AgZn2GaS4 (Pmn21)
functional: r2SCAN
ρ_calc: 4.41 g cm⁻³
E_hull (compound itself excluded from the hull): 8 meV/atom
cohesive energy: 3.34 eV per atom

Ti2NbSn intermetallic (Cmcm, #63), (010) facet
functional: PBEsol
E_vac − EF: 4.54 eV

thorium osmium bromide Th4Os2Br3 (P-3m1, #164)
functional: vdW-DF-cx
volume: 29.4 A^3/atom

magnesium gallium selenide Mg3Ga2Se6 (R3, #146)
functional: HSE06
theoretical Eg (direct): 2.40 eV

BaPt2Sn2 intermetallic (P2_1/m, #11)
functional: r2SCAN
bulk elastic modulus: 88 GPa

LaWBO6 (P2_1, #4)
functional: r2SCAN
bulk elastic modulus: 113 GPa

Hf4MoIr3 intermetallic (Im-3m, #229), spin-orbit: if heavy
functional: the Boltzmann equation for a metal (on r²SCAN's electron-phonon coupling, with PBEsol's spin-orbit correction)
resistivity due to phonon scattering at room temperature, calculated with the r2SCAN functional and any correction for spin-orbit interaction: 15.51 μΩ·cm
electron-phonon resistivity at room temperature along the direction of highest conductivity: 15.51 μΩ·cm
resistivity anisotropy ρ_max/ρ_min: 1.00
electronic mean free path ℓ at room temperature from r²SCAN, with any spin–orbit coupling correction included: 10.2 nm
Drude relaxation time at room temperature (r2SCAN, with any spin-orbit correction): 13.4 fs
electrical resistivity of a square nanowire 8 nm wide at room temperature (r2SCAN, with any SOC correction): 26.1 μΩ·cm

aluminum monoselenide (R3m, #160)
functional: HSE06+D3
heat of formation: -0.78 eV per atom

AgInSnS4 (Imma)
functional: r2SCAN
theoretical electronic band gap: 0.91 eV

Ag2AlBS4 (I-4, #82), temperature: 100
functional: Boltzmann equation in r²SCAN+rVV10
direction-averaged lattice contribution to the thermal conductivity at 100 K from Boltzmann transport theory at the r2SCAN level: 4.16 W/m·K
lowest directional κL at 100 K (r2SCAN, phonon BTE): 3.34 W/m·K
max/min LTC anisotropy at 100 K (DFT-r2SCAN + BTE): 1.37
mean fractional phonon linewidth at T = 100 K from r²SCAN Boltzmann transport calculations: 1.10 %
r2SCAN BTE coherent share of κ_lat at 100 K: 1.04 %

lithium calcium copper nitride LiCa2CuN2 (P4_2/mnm, #136), (101) facet
functional: r2SCAN
surface energy γ: 1.16 J/m^2

ThOTe (P4/nmm)
functional: HSE06
remark: without LO-TO splitting
highest optical phonon frequency at Γ: 478 cm^-1

Ba2VS4 (P21/m), (010) surface
functional: r²SCAN+rVV10
surface energy γ: 0.46 J/m^2

bismuth vanadium oxide Bi24V2O41 (P222, #16)
functional: r2SCAN
G: 28 GPa
Young's modulus (Y): 73 GPa

niobium molybdenum selenide Nb3MoSe8 (Pm, #6)
functional: optB86b-vdW
volume: 21.4 A^3/atom

barium titanium nitride BaTiN2 (P4/nmm, #129)
functional: r²SCAN+rVV10
volume: 15.8 A^3/atom

Sr7W4O19 (C2/m)
functional: r²SCANh, of the electrons alone, at long wavelengths
double refraction: 0.075
refractive index: 2.014

lanthanum gallium telluride La5GaTe4 (I4/m, #87)
functional: r²SCAN+rVV10
bulk elastic modulus: 57 GPa

Cu2ZnGeTe4 (I-4)
functional: Boltzmann equation in r²SCAN+rVV10
remark: without scattering by electrons
max/min LTC anisotropy at room temperature (DFT-r2SCAN + BTE): 1.07
lowest directional κL at room temperature (r2SCAN, phonon BTE): 9.98 W/m·K
direction-averaged lattice contribution to the thermal conductivity at room temperature from Boltzmann transport theory at the r2SCAN level: 10.43 W/m·K
experiment: thermal conductivity 3.8 W/(m K) (295 K, less the electrons' part, lattice part)

sodium strontium germanide NaSr4Ge3 (I4/mcm, #140)
functional: r2SCAN
spin polarization of the current (negative for minority spin): 0.00 %
minimum plasma energy ħω_p over all directions: 0.99 eV
max. eigenvalue of the ωp tensor: 1.87 eV
ρ0λ: 46.7 10⁻¹⁶ Ω m²
(ρλ)_min (best transport axis): 39.4 10⁻¹⁶ Ω m²
resistivity scaling figure of merit ρ0 × λ (worst axis): 73.9 10⁻¹⁶ Ω m²

uranium nickel silicide UNi2Si2 (I4/mmm, #139)
functional: r2SCAN
maximum local magnetic moment: 2.13 Bohr magnetons
saturation magnetization: 0.00 T
magnitude of the spin polarization at the Fermi level: 0.00 %
energy advantage of parallel spin alignment over the best alternative arrangement: -102 meV per magnetic atom

bismuth magnesium gallium nitride BiMg2GaN4 (Pmn2_1, #31), (010) facet
functional: r2SCAN
surface energy γ: 1.27 J/m^2

LiNbO3-type zinc metatitanate (R3c, #161), (11-20) facet
functional: r2SCAN
surface energy γ: 1.35 J/m^2

strontium metavanadate (C2/c, #15)
functional: r²SCAN+U
volume: 17.7 A^3/atom
experiment: SrV2O6 (Pnma): volume 12.49 Å³/atom (diffraction)

HfBe2 intermetallic (P6/mmm, #191), (10-12) facet
functional: r2SCAN
surface energy γ: 2.46 J/m^2

AgZn2AlS4 (I-42m)
functional: TASK
TASK-calculated energy separation between the lowest direct gap and the fundamental gap: 0.00 eV

yttrium cobalt oxide Y3CoO6 (Cmc2_1, #36), temperature: 300
functional: HSE06
remark: without scattering by spins
HSE06 BTE lattice thermal conductivity κL in the best-conducting direction at room temperature: 5.07 W/m·K
direction-averaged LTC in the isotopically pure limit at room temperature (phonon BTE at the HSE06 level): 3.72 W/m·K
HSE06 lattice thermal conductivity in the a direction at room temperature from the phonon BTE: 3.40 W/m·K
bb component of the lattice thermal conductivity tensor at room temperature (BTE with HSE06 force constants): 2.69 W/m·K
HSE06 κph(300 K) along the crystallographic c axis from the Peierls–Boltzmann equation: 5.07 W/m·K

barium indium germanide BaIn2Ge2 (P-3m1, #164), (0001) facet
functional: PBEsol
surface energy γ: 0.64 J/m^2

Li2ZnGeSe4 (Pc, #7)
functional: r2SCAN
heat of formation: -0.91 eV per atom

Fe5Pt (Cmmm)
functional: r2SCAN
ρ_calc: 10.47 g cm⁻³
E_hull (compound itself excluded from the hull): -6 meV/atom
cohesive energy: 4.99 eV per atom
total density of states (TDOS) at EF: 0.38 per eV per atom

Li4Fe3Ti3Sn2O16 (Cm)
functional: r²SCAN+U
G: 70 GPa
Young's modulus (Y): 182 GPa

ordered In0.125Ga0.875As (F-43m, #216), temperature: 600, bands: hse06, carriers: holes, doping: 19
functional: r²SCAN's bands fitted to HSE06's (without spin-orbit coupling)
HSE06 band gap of the band structure used: 1.12 eV